First-principles data

crystal; symmetry; system; theory; remark; result; observed
KRbLiSb; F4̄3m; -; HSEsol; -; average electron effective mass 0.12 m₀; -
Al₂Ru₃Ta; Cmmm; -; PBEsol; -; "longitudinal acoustic velocity (polycrystalline average) 6.154 km/s; aggregate shear-wave velocity VS 3.374 km/s; θD^el 464.9 K"; -
In2AlGaO6; Cm; -; r²SCAN+D3(BJ); -; mean atomic volume 12.2 A^3/atom; -
IBr; P2₁/c; -; rVV10; -; "shortest I–neighbor distance in the first coordination shell 2.622 angstrom; maximum first-shell bond length around iodine 3.025 angstrom"; -
LiAuNb; Cmme; under 3 GPa pressure; r2SCAN; without LO-TO splitting; highest optical phonon frequency at Γ 411 1/cm; -
scheelite-type WCaO₄; -; uniaxially strained by +3% along [001], zero transverse strain; SevenNet-l3i5 (machine-learned potential); without LO-TO splitting; highest optical phonon frequency at Γ 850 1/cm; unstrained WCaO4 (I41/a): highest zone-centre phonon = 910 cm⁻¹ (spontaneous Raman)
Ni₉Fe₂V; Immm; -; PBEsol; -; mean atomic volume 10.6 A^3/atom; -
ordered Mg₀.₅Hg₀.₂₅Zn₀.₂₅Te; Pmm2; -; N12; -; B0 38 GPa; -
Na2CuAs; Cmcm; -2% uniaxial strain along [001]; SevenNet-l3i5 (machine-learned potential); -; "ΔE vs. the undeformed cell 1.019 meV atom⁻¹; longitudinal stress in uniaxial tension (+) or compression (−) -0.778 GPa"; -
ordered Mg₀.₇₅Zn₀.₂₅O; Pm; -; LDA; doubtful: it includes the strain energy of another functional's geometry; formation energy from the elements -2.62 eV atom⁻¹; -
ordered LiHgP₀.₅Sb₀.₅; R3m; -; PBEsol; -; minimum optical phonon frequency ω_min at the Γ point (imaginary modes negative) 28.23 1/cm; -
PbZnCuAgTe₄; I4̄; -; EV93; -; N(E) within ~0.2 eV of EF 0.305 states/eV per atom; -
YTi2N3; I4/mmm; -; HSE06; -; formation energy from the elements -1.61 eV atom⁻¹; -
MgCu₂SiTe₄; I4̄; -; r2SCAN; -; formation energy from the elements -0.34 eV atom⁻¹; -
LiO; P6̄m2; +4.5% [0001]/[112̄0] shear strain; r2SCAN; -; "ΔE vs. the undeformed cell 0.583 meV atom⁻¹; σ_shear 0.574 GPa"; -
CrTa₄; R3̄m; -; r2SCAN; -; minimum optical phonon frequency ω_min at the Γ point (imaginary modes negative) 124.3 1/cm; -